sodium aluminum dioxide (NaAlO2) (space group P63/mmc, hexagonal) by r²SCAN => computed bandgap 2.24 eV
β-moly disilicide (space group P6222, hexagonal), +1.6% equibiaxial strain in (10-10) by HSE => computed bandgap 0.57 eV
Hf2SiNi4Ge4 (space group Immm, orthorhombic) by HSE => computed bandgap 0.00 eV
NbPdNO (space group P4/nmm, tetragonal), fixed NbNiNO cell by BEEF-vdW => computed bandgap 0.00 eV
Ca2GeAs2 (space group Cmc21, orthorhombic) by HSE => computed bandgap 0.54 eV
Co5NiGe4 (space group Pm) by BEEF-vdW => computed bandgap 0.00 eV
BiSbTe3 (space group C2/m, monoclinic) by LDA => computed bandgap 0.00 eV
PbMgSe2 (space group Pmmn), +3% shear strain between [010] and [100] by HSE12s => computed bandgap 1.51 eV
Mg2Nb2Sc (space group I4/mmm, tetragonal), fixed Mg2Hf2Sc cell by optPBE-vdW => computed bandgap 0.00 eV
FeSbTe (space group P21/c, monoclinic), +2.25% [100] uniaxial strain, lateral dimensions fixed by GGA-PBEsol => computed bandgap 0.31 eV
AgCo2AlTe4 (space group I-42m) by PBEsol+DMFT (remark: not the ground state) => computed bandgap 0.00 eV
X2-scandium monosilicate by DD-r²SCANH => computed bandgap 7.57 eV
SrSbO3 (space group C2/m, monoclinic) by HSE => computed bandgap 1.93 eV
InB5P3As3 (space group Cm, monoclinic) by GGA-PBEsol => computed bandgap 0.00 eV
TiFeCoSi (space group P4222, tetragonal) by HLE17 (remark: doubtful) => computed bandgap 0.00 eV
Zr3Co3Zn2Hg (space group Amm2, orthorhombic) by HISS => computed bandgap 0.00 eV
C6H6S6 (space group P21/c), at 1.5 GPa by HISS => computed bandgap 3.88 eV
CoNiCu3 (space group Imm2, orthorhombic), at 20 GPa by OFR2 => computed bandgap 0.00 eV
CrMn2Al5 (space group I4/mmm, tetragonal) by GGA-PBEsol => computed bandgap 0.00 eV
anatase-type tin(IV) oxide (space group I41/amd, tetragonal) by DD-PBE0 => computed bandgap 3.94 eV; vs experiment: SnO2 (phase not stated): band gap 3.6 eV (macroscopic bulk)
ZrIrNiSn (space group R3m, rhombohedral), uniaxial strain ε = +2.4% along [11-20] by LDA (VWN) => computed bandgap 0.00 eV
Zr2TlN MAX phase by TM => computed bandgap 0.00 eV
Sc3InAl2N6 (space group Amm2, orthorhombic) by HSE => computed bandgap 1.77 eV
C10H12N2O8S2 (space group P-1, triclinic), at 0.5 GPa by r²SCANh => computed bandgap 4.87 eV
RbCdCO3H (space group P-6m2) by r²SCAN => computed bandgap 1.58 eV
Ga2Te2ClBr (space group P1), Cm order by GAM => computed bandgap 1.27 eV
CaMg5Se6 (space group C2/m) by HSE => computed bandgap 3.04 eV
C2H8MgN2O4S2 (space group P21/c, monoclinic), at 8 GPa by r²SCAN+D3(BJ) => computed bandgap 4.07 eV
Sr4Al5Cd (space group Amm2) by HSE => computed bandgap 0.00 eV
dimagnesium germanide (Mg2Ge) (space group Pnma, orthorhombic), (001) in-plane biaxial strain of +1.6%, no out-of-plane cell relaxation by HSE => computed bandgap 0.00 eV; vs experiment: unstrained Mg2Ge (Fm-3m): band gap 0.54 eV (polycrystal)
Ta2Nb3Ti2 (space group R-3m, rhombohedral) by r²SCAN => computed bandgap 0.00 eV
Zr2CrWN4 (space group C2/m, monoclinic), fixed Zr2TiWN4 cell by PBEsol+DMFT => computed bandgap 0.00 eV